Computed values

We ran r²SCAN on calcium pyrotantalate (Ca2Ta2O7) in C2/m and found that its gap slope with pressure is 21.6 meV/GPa, its computed gap slope with log volume is -1.96 eV, its computed least direct gap slope with log volume is -2.18 eV and its hydrostatic bulk modulus is 90.7 GPa.
When BiSrO2F in P2_1/m is calculated with r²SCAN, the gap slope with pressure is -81.1 meV/GPa, the computed gap slope with log volume is 2.93 eV, the computed least direct gap slope with log volume is 0.42 eV and the hydrostatic bulk modulus is 36.1 GPa.
When KPdHfF7 in Pnna is calculated with r²SCAN, the gap slope with pressure is 1.8 meV/GPa, the computed gap slope with log volume is -0.08 eV, the computed least direct gap slope with log volume is -0.08 eV, the log moment slope with log volume is -0.01 and the hydrostatic bulk modulus is 42.0 GPa.
We ran r²SCAN on SrSiF in R-3m and found that its gap slope with pressure is -38.6 meV/GPa, its computed gap slope with log volume is 2.49 eV, its computed least direct gap slope with log volume is -3.03 eV and its hydrostatic bulk modulus is 64.6 GPa.
We ran r²SCAN on Mg2Te3O8 in C2/c and found that its gap slope with pressure is -66.3 meV/GPa, its computed gap slope with log volume is 3.33 eV and its hydrostatic bulk modulus is 50.3 GPa.
We ran r2SCAN+rVV10 on Na3GaSe3 in P21/c and found that its gap slope with pressure is 112 meV/GPa, its computed gap slope with log volume is -2.79 eV, its computed least direct gap slope with log volume is -2.44 eV and its hydrostatic bulk modulus is 25.0 GPa.
When Zn3GeTe2F6 in C2 is calculated with r²SCAN, the gap slope with pressure is 90.1 meV/GPa, the computed gap slope with log volume is -3.66 eV, the computed least direct gap slope with log volume is -3.63 eV and the hydrostatic bulk modulus is 40.6 GPa.
Experiment gives CaAl4O7 (C2/c) a bulk modulus of 123 GPa (single crystal, high-pressure synchrotron single-crystal X-ray diffraction). When grossite CA2 is calculated with r²SCAN, the gap slope with pressure is 50.6 meV/GPa, the computed gap slope with log volume is -6.23 eV, the computed least direct gap slope with log volume is -6.23 eV and the hydrostatic bulk modulus is 123 GPa.
When Al2PbSi2O8 (C2/c) is measured, the bulk modulus is 76.4 GPa (monoclinic feldspar, single crystal, 300 K, single-crystal XRD in diamond-anvil cell). We ran r²SCAN on lead feldspar (Al2PbSi2O8) in C2/c and found that its gap slope with pressure is 66.3 meV/GPa, its computed gap slope with log volume is -4.93 eV, its computed least direct gap slope with log volume is -4.87 eV and its hydrostatic bulk modulus is 74.4 GPa.
We ran r2SCAN+rVV10 on Cd5Te4Se in P3m1 and found that its gap slope with pressure is 24.9 meV/GPa, its computed gap slope with log volume is -1.10 eV, its computed least direct gap slope with log volume is -1.10 eV and its hydrostatic bulk modulus is 44.1 GPa.
Experiment gives Ba2YTaO6 (Fm-3m) a bulk modulus of 157 GPa (powder, synchrotron X-ray diffraction in a diamond anvil cell). We ran r²SCAN on barium yttrium tantalate (Ba2YTaO6) in C2/m and found that its gap slope with pressure is 19.9 meV/GPa, its computed gap slope with log volume is -2.92 eV, its computed least direct gap slope with log volume is -3.34 eV and its hydrostatic bulk modulus is 147 GPa.
When Al2Ba5As6 in Pbam is calculated with r2SCAN+rVV10, the gap slope with pressure is -3.1 meV/GPa, the computed gap slope with log volume is 0.13 eV, the computed least direct gap slope with log volume is 0.11 eV and the hydrostatic bulk modulus is 41.8 GPa.